First-principles data

Al8C2S7O (space group Cm), -0.75% biaxial strain in the (010) plane
functional: GLLB-SC
calculated band gap: 4.0 eV

CrSb2Se6 (space group R3)
functional: sX-LDA
max. atomic spin moment m_s: 3.585 μ_B

niobium cobalt nickel silicide NbCo2NiSi5 (space group P3m1)
functional: GFN1-xTB (tight binding)
volume per atom: 15 A^3/atom

niobium vanadium boride NbVB2 (space group P-1)
functional: r²SCAN
volume per atom: 10 A^3/atom

PtVMoS6 (space group Cm), at 4 GPa
functional: rev-vdW-DF2
DOS within ~0.2 eV of E_F: 0.315 states/eV per atom

NiFe (space group Pm-3m)
functional: EAM (force field)
volume per atom: 12 A^3/atom
experiment: NiFe (P4/mmm): volume 11.49 Å³/atom (diffraction)

Rh-Ni-Ag compound RhNi6Ag (space group P4/mmm), on the lattice of RhNi6Cu
functional: GGA-PBEsol
net magnetization: 0.5 μB per atom

La6SnPb2 (space group Amm2)
functional: HSE06
DOS within ~0.2 eV of E_F: 0.791 states/eV per atom

zinc nitride Zn2N (space group P4_2/mnm)
functional: SCAN
volume per atom: 12 A^3/atom

barium silver hafnium sulfide Ba2Ag2HfS5 (space group C2/m)
functional: r²SCAN
bulk modulus: 61 GPa

Rh3Co4Pt (space group Pmm2)
functional: mBEEF
net magnetization: 1.3 μB per atom

magnesium scandium tungsten oxide Mg2ScWO6 (space group R3), R3 order with 100% unlike pairs
functional: r²SCAN
volume per atom: 11 A^3/atom